First-principles data

Calculations on Ag$_{2}$Cu$_{3}$Se$_{4}$ (P$\bar{4}$3m, cubic) (+0.8% biaxial strain in the (001) plane) with LDA (remark: doubtful) yield a density of electronic states g(E) within roughly 0.2 eV on either side of the Fermi level of 0.729 states/eV per atom.

Calculations on rock-salt HfC (Fm-3m) with PBE yield a V/N of 12.6 Å³ per atom.

Calculations on RbLiCuBr$_{4}$ (I$\bar{4}$m2, tetragonal) with PBEsol yield a density ρ of 3.310 g/cm3, a mean NN distance of 2.582 Å, an a-axis length of 7.073 Å, a lattice parameter c of 9.539 Å and a mean bond length between the Li site and its 4 nearest neighbours of 2.598 Å.

Calculations on Ir4In5Ga3 (P-43m) with MACE-MPA-0 (machine-learned potential) yield a polycrystalline longitudinal sound velocity of 3.275 km/s, a polycrystalline transverse sound velocity of 0.967 km/s and a Debye temperature derived from elastic moduli of 120.1 K.

Calculations on Hf$_{2}$Ti$_{3}$N$_{5}$ (I4/mmm, tetragonal) with r2SCAN yield a density of electronic states g(E) within roughly 0.2 eV on either side of the Fermi level of 0.402 states/eV per atom.

Calculations on Pd$_{2}$HgNiO$_{4}$ (C2/m, monoclinic) with WC yield a density of electronic states g(E) within roughly 0.2 eV on either side of the Fermi level of 0.414 states/eV per atom.

Calculations on La$_{3}$Si$_{2}$N$_{3}$O$_{4}$ (Immm, orthorhombic) with vdW-DF-cx yield an electron band mass of 0.48 m0.

Calculations on HfGeO4 (Cmmm) (-3% biaxial strain in the (001) plane) with LDA yield a V/N of 10.3 Å³ per atom. In the lab, unstrained HfGeO4 (I41/a) shows a volume of 10.34 Å³/atom (diffraction).